1. Cu3Se2 (Cmm2), -2.4% biaxial strain in the (001) plane: DFT-PBEsol D(E) averaged from about 0.2 eV below to about 0.2 eV above E_F 0.790 states/eV per atom
2. TiNiAl2 (P3m1): DFT-PBE (remark: doubtful) D(E) averaged from about 0.2 eV below to about 0.2 eV above E_F 0.528 states/eV per atom, unscreened plasma frequency along c 1.618 eV
3. marcasite-type P₂Ru (#58): DFT-PBEsol electron effective mass 0.67 m0
4. Li₂Mn₃NiO₈ (#160): DFT-PBEsol largest local spin magnetic moment μ_spin 2.679 μB; vs lab value: LiNi0.5Mn1.5O4 (P4332): ordered moment = 2.8 μB (for Mn, at 5 K, by neutron diffraction, on a powder)
5. MoN₂Zr (#58): DFT-PBE D(E) averaged from about 0.2 eV below to about 0.2 eV above E_F 0.468 states/eV per atom
6. Ba₂O₆SnTi (#25), -1.2% biaxial strain in the (100) plane: DFT-PBE first-shell Ba bond distance (max.) 2.981 Å, out-of-plane strain ε_⊥ for the (100) orientation 0.813 %
7. beta-Co: DFT (LDA) magnetic moment 1.6 μ_B/atom; vs lab value: saturation moment per atom = 1.7 μB (fcc, approximate value)
8. HfMgO₆SrZr (#25): DFT-PBEsol mean atomic volume 14 Å3/atom
9. CsAg3O2 (P-3m1), +1.6% biaxial strain in the (0001) plane: DFT-PBE out-of-plane strain ε_⊥ for the (0001) orientation -1.481 %
10. rutile-type O₂Ru: DFT-PBEsol D(E) averaged from about 0.2 eV below to about 0.2 eV above E_F 0.570 states/eV per atom, direction-averaged Drude plasma frequency 3.637 eV, intraband plasma frequency ω_p (E ∥ ab) 3.632 eV, unscreened plasma frequency along c 3.647 eV, ρ × λ (directional average) 11.71 10⁻¹⁶ Ω m², basal-plane resistivity scaling figure of merit (ρ_0λ) 12.03 10⁻¹⁶ Ω m²; vs lab value: plasma energy = 5.22 eV (Drude term of Drude-Lorentz fit, bulk), plasma energy = 3.16 eV (in the basal plane, reflectivity)
11. ordered CdS₀.₅Se₀.₅ (#31): Stillinger-Weber (force field) mean atomic volume 26 Å3/atom
12. Al₂CO (#160): DFT-PBE mean atomic volume 12 Å3/atom
13. ordered Bi₂Se₀.₅Te₂.₅, two-dimensional crystal, +3.6% uniaxial strain in its plane, at right angles to a shortest lattice vector, other dimensions held: HSE06@PBE E_vac − E_VBM 5.6 eV
14. Ir₂Se₃ (#60): DFT-PBEsol lattice parameter a 8.883 Å, b-axis length 6.319 Å, c-axis length 6.446 Å, calculated density 11.41 g/cm³, average nearest-neighbor distance ⟨d_NN⟩ 2.447 Å, minimum first-shell distance around Ir 2.436 Å
15. Co2Al13Cd (Amm2), +1% biaxial strain in the (001) plane: DFT-PBE first-shell Co bond distance (max.) 2.796 Å, out-of-plane strain ε_⊥ for the (001) orientation -1.443 %
16. ordered Sc₀.₅Ga₀.₅N (#123): DFT-PBEsol lattice parameter a 3.082 Å, c-axis length 4.391 Å, calculated density 5.681 g/cm³, average nearest-neighbor distance ⟨d_NN⟩ 2.179 Å
17. As₄Mo₃Ta (#187): PET-MAD-S 1.6 (machine-learned potential) Hill-averaged shear modulus G_H 121.7 GPa, VRH Young's modulus 295.0 GPa, C11 275.6 GPa, C12 85.51 GPa, C13 109.5 GPa, C33 410.7 GPa
18. rhombohedral BaO₃Ti, +1% biaxial strain in the (0001) plane: DFT-PBE static ε_r 30; vs lab value: unstrained BaO3Ti (trigonal, R3m): static permittivity = 500 (173 to 203 K, approximate, below 1e8 Hz)
19. CdI2-type FeBr2 (P-3m1), -1% uniaxial strain along [11-20]: rev-vdW-DF2 D(E) averaged from about 0.2 eV below to about 0.2 eV above E_F 0.927 states/eV per atom, average v_F 1.247 10⁵ m/s, spin polarization around the Fermi energy -100 %, largest local spin magnetic moment μ_spin 3.449 μB, strain energy 0.446 meV/atom, uniaxial normal stress (compression negative) -0.596 GPa; vs lab value: unstrained FeBr2 (P-3m1): ordered moment = 4.2 μB (for Fe, 4.2 K)
20. ordered GaP₀.₅As₀.₅ (#156), P3m1 order with 33% unlike pairs: PBE0@PBE theoretical band gap 2.6 eV; vs lab value: GaP0.5As0.5 (alloy, F-43m): band gap = 2.05 eV
21. CoRhPt2Cu2 (Pmm2), on the lattice of CoRhNi2Cu2: DFT-PBE magnetic moment 0.4 μ_B/atom
22. AgMo (#65), -2% biaxial strain in the (100) plane: RPBE D(E) averaged from about 0.2 eV below to about 0.2 eV above E_F 0.732 states/eV per atom, average v_F 5.523 10⁵ m/s
23. W2N (P-31m): PW91 (remark: doubtful) D(E) averaged from about 0.2 eV below to about 0.2 eV above E_F 0.518 states/eV per atom
24. GaGe₂Sb₃Se₄Te₄ (#8): PET-OMAD-S (machine-learned potential) minimum optical phonon frequency ω_min at the Γ point (imaginary modes negative) -72.23 1/cm
25. O₆Pb₂TiZr (#123): SCAN harmonic mean of the directional hole effective masses 0.456 m0
26. Al2SeS, sheet, on the lattice of Ga2SeS: HSE06@PBE (remark: doubtful) E_vac − E_VBM 6.5 eV
27. t-O₂Zr, +1% uniaxial strain along [001]: DFT-PBE lattice parameter a 3.608 Å, c-axis length 5.319 Å, calculated density 5.912 g/cm³, average nearest-neighbor distance ⟨d_NN⟩ 2.068 Å, minimum first-shell distance around O 2.068 Å, first-shell O bond distance (max.) 2.068 Å; vs lab value: unstrained O2Zr (P42/nmc): a = 3.599, c = 5.159 Å (powder X-ray diffraction); unstrained O2Zr (tetragonal, P42/nmc): density = 6.1 g/cm³ (theoretical density)
28. TaN (P63/mmc): WC mean atomic volume 11 Å3/atom; vs lab value: volume = 9.89 Å³/atom (diffraction)
29. CdZnTe2 (P-4m2): MS2 theoretical band gap 1.2 eV
30. CdCrSTe (#156): LAK D(E) averaged from about 0.2 eV below to about 0.2 eV above E_F 0.378 states/eV per atom, average v_F 3.652 10⁵ m/s, spin polarization around the Fermi energy 38.93 %, largest local spin magnetic moment μ_spin 3.541 μB
31. V2WCN2 (Amm2), +4.5% biaxial strain in the (001) plane: DFT-PBEsol (remark: doubtful) D(E) averaged from about 0.2 eV below to about 0.2 eV above E_F 0.108 states/eV per atom
32. RbAuC2N2 (R-3): DFT-PBE (remark: doubtful) harmonic mean of the directional hole effective masses 1.732 m0